First-principles data

monoclinic PbGe9 in Cm by DFT (PBEsol) -> density of states within about 0.2 eV of the Fermi level 0.070 states/eV per atom, shear modulus (Hill average) 37.90 GPa, Young's modulus (Hill average) 93.91 GPa, Poisson's ratio (Hill average) 0.239, longitudinal speed of sound in a polycrystal 4.344 km/s, transverse speed of sound in a polycrystal 2.544 km/s
orthorhombic ordered Zr0.75Hf0.25N in Pmm2 by DFT (PBEsol) -> density of states within about 0.2 eV of the Fermi level 0.260 states/eV per atom, shear modulus (Hill average) 161.2 GPa, Young's modulus (Hill average) 402.9 GPa, Poisson's ratio (Hill average) 0.250, longitudinal speed of sound in a polycrystal 7.318 km/s, transverse speed of sound in a polycrystal 4.227 km/s
orthorhombic ZrNb3C4 in Cmmm by LAK -> density of states within about 0.2 eV of the Fermi level 0.347 states/eV per atom
orthorhombic Zr3MoIr2 in Cmmm, on the lattice of Ti3MoIr2 by MS2 -> density of states within about 0.2 eV of the Fermi level 0.435 states/eV per atom
ScNi2Si2 in I4/mmm by DFT (LDA) -> density of states within about 0.2 eV of the Fermi level 0.688 states/eV per atom
rhombohedral Hf2GaN in R3m by SCAN -> density of states within about 0.2 eV of the Fermi level 0.315 states/eV per atom, mean Fermi velocity 5.665 10⁵ m/s
tetragonal ZnZr2Ti in P4/mmm by DFT (r2SCAN) -> density of states within about 0.2 eV of the Fermi level 1.134 states/eV per atom, mean Fermi velocity 2.773 10⁵ m/s, Drude plasma energy (mean over directions) 4.152 eV, Drude plasma energy (in the basal plane) 4.461 eV, Drude plasma energy (along c) 3.453 eV, resistivity times mean free path, ρλ (mean over directions) 10.01 10⁻¹⁶ Ω m²
fcc copper, +0.5% biaxial strain in the (110) plane by DFT (PBEsol) -> density of states within about 0.2 eV of the Fermi level 0.300 states/eV per atom, mean Fermi velocity 10.85 10⁵ m/s, Drude plasma energy (mean over directions) 9.055 eV, resistivity times mean free path, ρλ (mean over directions) 6.535 10⁻¹⁶ Ω m², energy relative to the unstrained cell 0.552 meV/atom, mean in-plane stress, positive in tension 1.494 GPa [experiment: unstrained Cu (Fm-3m): plasma energy = 8.8 eV (Drude fit to optical data)]
orthorhombic Ti3Au2NiGaAl2 in Amm2 by hybrid DFT (HSE06) -> density of states within about 0.2 eV of the Fermi level 0.424 states/eV per atom
MoRh in Cmmm by vdW-DF-cx -> density of states within about 0.2 eV of the Fermi level 0.929 states/eV per atom, mean Fermi velocity 3.477 10⁵ m/s
tetragonal Y2TiRh3 in P4/mmm by hybrid DFT (HSE06) -> density of states within about 0.2 eV of the Fermi level 0.494 states/eV per atom
orthorhombic Ir4Ni in Immm by mBEEF -> density of states within about 0.2 eV of the Fermi level 1.103 states/eV per atom
hexagonal tungsten monohydride in P63/mmc, -4.5% biaxial strain in the (0001) plane, other dimensions held by TASK -> density of states within about 0.2 eV of the Fermi level 0.307 states/eV per atom, mean Fermi velocity 5.576 10⁵ m/s
La2PtCu in Amm2, -1.2% biaxial strain in the (100) plane by DFT (PBEsol) -> density of states within about 0.2 eV of the Fermi level 0.941 states/eV per atom, mean Fermi velocity 3.548 10⁵ m/s, energy relative to the unstrained cell 1.762 meV/atom, mean in-plane stress, positive in tension -0.910 GPa
orthorhombic Rh2CuAl3 in Cmmm by hybrid DFT (HSE06) -> density of states within about 0.2 eV of the Fermi level 0.340 states/eV per atom
Fr2WOCl5 in I4mm, +1% biaxial strain in the (001) plane by HSE12 (remark: doubtful: the average over energy may be far from the value at the Fermi level itself, and can even change the other way) -> density of states within about 0.2 eV of the Fermi level 0.502 states/eV per atom